- AlBAs2, nanosheet: PBEsol+SOC electron affinity 3.72 eV
- anti-CdCl2-type Cs2O, under 1.5 GPa pressure: PBE0 calculated smallest direct gap 3.931 eV [experimental value: Cs2O (R-3m) at ambient pressure: smallest direct gap 2.2 eV (powder, 4.2 K, optical absorption)]
- monoclinic Co2Ni2SiGe (Pm, no. 6), +0.75% [001] uniaxial strain: GGA-PBEsol atomic volume 10.9 A^3/atom
- hexagonal Ga2CO (P-6m2, no. 187): GGA-PBE lowest ω_opt(Γ) (< 0 if imaginary) -100.8 cm-1
- SbBN2 (P-3m1), +4.5% uniaxial strain along [0001], other dimensions held: LDA hole effective mass mh* harmonically averaged over directions 0.560 m₀
- hexagonal Ga2AlN3 (P63mc, no. 186): GGA-PBEsol atomic volume 11.1 A^3/atom
- Cr2OSI2 (Pmm2), at 1 GPa: rev-vdW-DF2 maximum site-projected spin moment 2.949 μ_B
- tetragonal Sc2Ga2AlN5 (I4mm, no. 107): GGA-PBE calculated bandgap energy 0.38 eV
- rhombohedral HfPd4AuZn2 (R-3m, no. 166): GGA-PBE ΔHf -0.51 eV atom⁻¹
- monoclinic CSi3O8 (C2/m, no. 12): GGA-PBE (remark: without LO-TO splitting) highest-frequency Γ mode without LO–TO splitting 986 cm-1
- trigonal Mo3PdPt2Si3 (P3m1, no. 156): PET-OMat-S (machine-learned potential) (remark: without LO-TO splitting) highest-frequency Γ mode without LO–TO splitting 342 cm-1
- monoclinic GeSn2N4 (P21/m, no. 11), +2% strain along the [001] axis, no transverse cell relaxation: GGA-PBEsol mean distance to the closest neighbouring atom 1.932 Å, smallest first-neighbour distance of nitrogen 1.841 Å, distance from N to its farthest first-shell neighbor 2.075 Å